When SiN2 (Pa-3) (+2% uniaxial strain along [111], other dimensions held) is calculated with HSE06 hybrid DFT, the calculated minimum vertical band gap is 7.106 eV.
Experiment gives N2 (Pa-3) an optical gap of 8.5 eV (film, 6 K, VUV absorption). When N (Immm) is calculated with HSE06+D3(BJ), the calculated minimum vertical band gap is 9.591 eV.
When Al5C3N (P63mc) is calculated with MVS, the calculated minimum vertical band gap is 2.037 eV.
Measurements on MgO (Fm-3m) find a band gap of 7.8 eV (direct). When MgO is calculated with HSE06 hybrid DFT, the calculated minimum vertical band gap is 6.511 eV.